Formula & Space group & System & Theory & Remark & Result & measured \\
\hline
Hg$_{3}$SSe$_{2}$ & Cc & - & M06-SX & - & volume 28 Å³ per atom & - \\
MgCd$_{2}$Zn$_{3}$Se$_{6}$ & P3m1 & - & DSH & - & calculated smallest direct gap 2.474 eV & - \\
TiHfTaGe$_{6}$ & P2 & external pressure of 4.5 GPa & r2SCAN+rVV10 & - & density of states within about 0.2 eV of the Fermi level 0.274 states/eV per atom & - \\
CaAc$_{2}$O$_{4}$ & I4/mmm & - & PBEsol & - & volume 17 Å³ per atom & - \\
InBPAs & Pmm2 & - & HSE06 & - & lowest optical phonon at the zone centre (negative if imaginary) 30.13 cm⁻¹ & - \\
Sn3Si2Ge & Cm & - & r2SCAN & - & lattice constant a 7.420 Å; lattice constant b 12.74 Å; lattice constant c 4.276 Å; density 4.873 g/cm³; mean distance to the nearest neighbour 2.513 Å; mean distance from Ge to its 4 nearest neighbours 2.525 Å & - \\
LaScAl$_{2}$ & P4/mmm & - & PET-OMat-S (machine-learned potential) & - & shear modulus (Hill average) 31.15 GPa; Young's modulus (Hill average) 79.88 GPa; elastic constant C11 69.41 GPa; elastic constant C12 57.08 GPa; elastic constant C13 50.80 GPa; elastic constant C33 99.06 GPa & - \\
stannite copper cadmium tin selenide & I-42m & - & HSE12 & - & calculated band gap 0.9 eV & band gap 0.98 eV \\
ordered Ba$_{0.5}$Sr$_{0.5}$ZnIn & Cm & - & PET-OMAD-S (machine-learned potential) & - & volume 27 Å³ per atom & - \\
rhombohedral sodium azide & - & - & GW (G0W0@HSE06) & - & calculated smallest direct gap 8.062 eV & - \\
Ga7PAs6 & R3m & - & r2SCAN & - & calculated band gap 1.1 eV & - \\
NS$_{2}$O & P-1 & - & r2SCAN+D3(BJ) & doubtful & volume 18 Å³ per atom & - \\